DFT results

Within DFT (r2SCAN), cubic Cr2OsSi [F-43m, #216] is found to have a net magnetic moment μ of 0.00 μ_B/atom.

tetragonal MgPd2Ag [I4/mmm, #139] was studied in DFT (r2SCAN), where its ΔH_f equals -0.44 eV per atom.

Within DFT (PBE), orthorhombic Ag3SrNb3O10 [Fmm2, #42] is found to have a volume per atom of 14.2 Å³/atom.

When YCrO3 (Pnma) is measured, the bulk modulus is 208.4 GPa (synchrotron powder diffraction to 60 GPa). Within r2SCAN+U, orthorhombic yttrium chromite [Pnma, #62] is found to have a bulk modulus of 207 GPa.

RbAuI3 [C2/m] was studied in r2SCAN+rVV10, where its ΔH_f equals -0.75 eV per atom.

Experimentally, WO3 (P21/c) has a density of 7.16 g/cm³ and a cohesive energy of 2439.8 kJ/mol, or 6.3217 eV per atom (atomisation enthalpy at 298 K). hexagonal WO3 [P6/mmm] was studied in DFT (PBE), where its density equals 6.29 g/cc, its E_compound − E_competing phases equals 39 meV/atom and its atomisation energy per atom equals 6.57 eV per atom.

As measured, MnBr2 (trigonal, P-3m1) has an ordered moment of 5 μB (for Mn, 1.35 K). triclinic manganese bromide [P-1, #2] was studied in r2SCAN+U, where its maximum local magnetic moment equals 4.53 μB, its saturation magnetization equals 0.22 T and its E(lowest non-FM order) − E(FM) equals -19 meV per magnetic atom.

CrRuP [Pnma] was studied in DFT-LDA, where its net magnetic moment μ equals 0.00 μ_B/atom.

Within r2SCAN+rVV10, monoclinic PbThF6 [C2, #5] is found to have a ΔH_f of -3.80 eV per atom.

Within DFT (r2SCAN), monoclinic Sc3Ta2N6 [C2/m, #12] is found to have a bulk modulus of 220 GPa.

Within DFT (r2SCAN), tetragonal RbLaF4 [I4_1/amd, #141] is found to have a density of 4.59 g/cc, an E_compound − E_competing phases of 39 meV/atom and an atomisation energy per atom of 5.33 eV per atom.

As measured, CoF3 (R-3c) has a volume of 12.09 Å³/atom (diffraction). Within r2SCAN+rVV10, CoF3 [R-3c] is found to have a volume per atom of 11.4 Å³/atom.

Within DFT (PBE), tetragonal praseodymium disilicide [I4_1/amd, #141] (remark: 4f moments left out) is found to have a net magnetic moment μ of 0.00 μ_B/atom.

Within r2SCAN+U, triclinic FeCrO4(OH) [P-1, #2] is found to have a density of 3.36 g/cc and an E_compound − E_competing phases of -30 meV/atom.

sulvanite-type copper tantalum sulfide was studied in DFT (r2SCAN), where its G equals 27 GPa and its Young's modulus (Y) equals 67 GPa.

rhombohedral Rb2LiAlF6 [R-3m, #166] (no spin) was studied in DFT (PBE), where its ΔH_f equals -3.17 eV per atom.

When CaF2 (Fm-3m) is measured, the formation enthalpy is -1228 kJ/mol (298 K). cubic calcium fluoride [Fm-3m, #225] was studied in DFT (PBE), where its ΔH_f equals -3.92 eV per atom.

orthorhombic UFe2B6 [Immm, #71] was studied in DFT (r2SCAN), where its density equals 8.65 g/cc, its E_compound − E_competing phases equals -17 meV/atom, its atomisation energy per atom equals 6.22 eV per atom and its DOS(E_F) equals 0.53 per eV per atom.

Measurements on NiMn2O4 (Fd-3m) find a volume of 10.77 Å³/atom (diffraction). NiMn2O4 [Imma] was studied in r2SCAN+U, where its volume per atom equals 10.9 Å³/atom.

orthorhombic UNiC2 [Amm2, #38] was studied in DFT (r2SCAN), where its net magnetic moment μ equals 0.00 μ_B/atom.

rhombohedral AuInPb [R-3m, #166] was studied in DFT (r2SCAN), where its ΔH_f equals -0.16 eV per atom.

Within DFT (PBE), rhombohedral Al3CrO6 [R32, #155] is found to have a calculated smallest direct gap of 2.55 eV.

monoclinic potassium hexachloromolybdate(IV) [C2/m, #12] was studied in r2SCAN+U+rVV10, where its net magnetic moment μ equals 0.00 μ_B/atom.

V3Cr2IrSi2 [Pmm2] was studied in DFT (r2SCAN), where its maximum local magnetic moment equals 1.72 μB, its saturation magnetization equals 0.00 T, its magnitude of the spin polarization at the Fermi level equals 0.0 % and its E(lowest non-FM order) − E(FM) equals -62 meV per magnetic atom.